Compound, Symmetry, System, Theory, Remark, Result, measured
rubidium silver yttrium fluoride Rb2AgYF6, Fm-3m, -, r²SCAN, -, volume per atom 18.8 Å^3/atom, -
Mg-Ni-Ga compound MgNi2Ga, Fm-3m, -, LAK, -, formation energy from the elements -0.27 eV atom⁻¹, -
Nb-Cr-Fe compound Nb2CrFe3, P63/mmc, [0001] axis strained uniaxially by +1.2%, GGA-PBEsol, -, average lateral strain -0.330 %, -
CSe8Si3, C2, -, PBEsol+D3(BJ), -, m_h* (harmonic average over directions) 1.081 m_0, -
AsBi2Mg6N, Fm-3m, -, r²SCAN, -, a-axis lattice constant 9.356 Å; calculated density 5.294 g/cc; mean nearest-neighbour (NN) spacing 2.404 Å, -
vanadium molybdenum oxide V2MoO8, Cmm2, "+1.5% strain along [100], no Poisson relaxation", TASK, -, conduction-band effective mass 1.02 m_0, -
tantalum molybdenum chromium carbide TaMoCr2C2, Pm, -, GGA-PBEsol, without LO-TO splitting, highest Γ-point phonon frequency 760 cm-1, -
GaInSTe, Cm, "Cm ordered phase, 50% dissimilar pairs", TASK, -, conduction-band effective mass 0.26 m_0, -
yttrium scandium indium nitride Y6ScInN8, P2/m, -, r²SCAN, -, a-axis lattice constant 5.928 Å; unit-cell parameter b 3.416 Å; lattice parameter c 11.24 Å; calculated density 5.964 g/cc; mean nearest-neighbour (NN) spacing 2.391 Å; interaxial angle β in the conventional cell 99.86 °, -
Ge2HgSe4Sn, Cmmm, -, HSE, -, electronic DOS in a window of about ±0.2 eV centered on the Fermi energy 0.101 states/eV per atom, -
Rb2K2AgAuP2, Pm, -0.75% biaxial strain in the (010) plane, GGA-PBEsol, -, "energy relative to the unstrained structure 0.524 meV per atom; average in-plane normal stress (+ tensile, − compressive) -0.368 GPa", -
BeCu2SnSe4, Ama2, -, HSE, -, computed band gap 0.00 eV, -
C12H16NiO2S8, P-1, -, TM, doubtful, m_h* (harmonic average over directions) 1.712 m_0, -
SbNS2Cl6, Immm, at 6 GPa, HSE06+D3, -, volume per atom 21.0 Å^3/atom, SbNS2Cl6 (Immm) at ambient pressure: volume = 26.22 Å³/atom (diffraction)
LaY2Co2B2O3, I4/mmm, -, r²SCAN, doubtful: it includes the strain energy of another functional's geometry, formation energy from the elements -1.92 eV atom⁻¹, -
thallium lithium bismuth chloride TlLi2BiCl6, R-3, -, r²SCAN, doubtful, lattice parameter c 23.00 Å, -
C12H12Br12, P-1, -, SCAN, doubtful: it includes the strain energy of another functional's geometry, formation energy from the elements -0.08 eV atom⁻¹, -
Ca2GeSe8SnSr4, C2/m, -, r²SCAN, -, a-axis lattice constant 14.92 Å; unit-cell parameter b 8.628 Å; lattice parameter c 8.631 Å; calculated density 4.581 g/cc; mean nearest-neighbour (NN) spacing 3.010 Å; interaxial angle β in the conventional cell 125.1 °, -
tetragonal La3Ni2O7, -, -, r²SCAN, -, volume per atom 12.5 Å^3/atom, La3Ni2O7 (Cmcm): volume = 12.56 Å³/atom (diffraction)
Pt2Se5Te3Zr2, P3m1, "+2.4% biaxial strain in (0001), no Poisson relaxation", rev-vdW-DF2, -, "electronic DOS in a window of about ±0.4 eV centered on the Fermi energy 0.372 states/eV per atom; energy relative to the unstrained structure 12.43 meV per atom; average in-plane normal stress (+ tensile, − compressive) 3.226 GPa", -
cesium rhodium fluoride Cs3RhF6, C2/m, -, r²SCAN, doubtful, conduction-band effective mass 2.25 m_0, -
palladium zinc phosphide Pd8Zn2P, C2/m, -, GGA-PBEsol, -, volume per atom 14.4 Å^3/atom, -
BrCl2Li2Rb, Immm, [010] axis strained uniaxially by +0.8%, DFT-LDA, doubtful, m_h* (harmonic average over directions) 1.213 m_0, -
rubidium cadmium lead telluride Rb2CdPbTe4, I-42m, at the lattice parameters of Rb2CdGeTe4, r²SCAN, -, mean nearest-neighbour (NN) spacing 3.073 Å; average Pb-site bond length (4 nearest neighbors) 2.872 Å, -
CGe6Si5, Pm, P = 6 GPa, PET-OMAD-S (machine-learned potential), -, volume per atom 18.3 Å^3/atom, -
Ag-Bi compound Ag7Bi3, C2/m, -, GGA-PBEsol, -, lowest optical-branch frequency at the BZ center (negative for an imaginary mode) 34.91 cm-1, -
cubic BaO3Ti, Pm-3m, P = 16 GPa, DFT-LDA, -, volume per atom 11.5 Å^3/atom, "BaO3Ti (Pm-3m) at ambient pressure: volume = 13.14 Å³/atom (298 K, diffraction)"
indium aluminum nitride InAl2N3, Amm2, -, GGA-PBEsol, -, computed E_g (direct) 1.582 eV, -
nickel oxide NiO2, I41/amd, -, r²SCAN+rVV10, -, formation energy from the elements -0.69 eV atom⁻¹, -
barium mercury antimonide BaHg4Sb2, C2/m, -, r²SCAN, doubtful: it includes the strain energy of another functional's geometry, formation energy from the elements -0.29 eV atom⁻¹, -
BN6Sc4Y, P2/m, -, PET-MAD-S 1.6 (machine-learned potential), without LO-TO splitting, highest Γ-point phonon frequency 704 cm-1, -
Ir-Co compound Ir7Co, Fm-3m, -, HSE, -, formation energy from the elements -0.08 eV atom⁻¹, -